DFT results

[r2SCAN] Pa₃P₄ (space group #220): atomic volume = 20.4 Å³ per atom; vs observed: volume = 20.00 Å³/atom (diffraction)
[r2SCAN] Heusler Co₂FeGe: atomic volume = 11.6 Å³ per atom
[r2SCAN+rVV10] CdThSe₃ (space group #63): atomic volume = 25.5 Å³ per atom
[r2SCAN] oP10-chromium tetraboride: atomic volume = 7.3 Å³ per atom; vs observed: CrB4 (Immm): volume = 7.45 Å³/atom (diffraction)
[r2SCAN+rVV10] NaLiLa₇Co₄Zn₄B₄ (space group #107): atomic volume = 20.8 Å³ per atom
[r2SCANh] tin telluride (space group #87): atomic volume = 36.1 Å³ per atom; vs observed: SnTe (Fm-3m): volume = 31.45 Å³/atom (diffraction)
[r2SCAN] Ta₂NiAl₃ (space group #166): atomic volume = 14.6 Å³ per atom
[r2SCAN] V₃Cr₃C (space group #227): atomic volume = 11.4 Å³ per atom
[PBEsol] Na4Sb2O5 (space group Cm): atomic volume = 14.9 Å³ per atom
[r2SCAN] MoRu (space group #164): atomic volume = 14.7 Å³ per atom
[r2SCAN] RbZr₅Ta₂N₈ (space group #166): atomic volume = 12.5 Å³ per atom
[HSEsol] Cu₁₆Zn₈Sn₇TaPTe₇Se₂₄ (space group #8): atomic volume = 23.7 Å³ per atom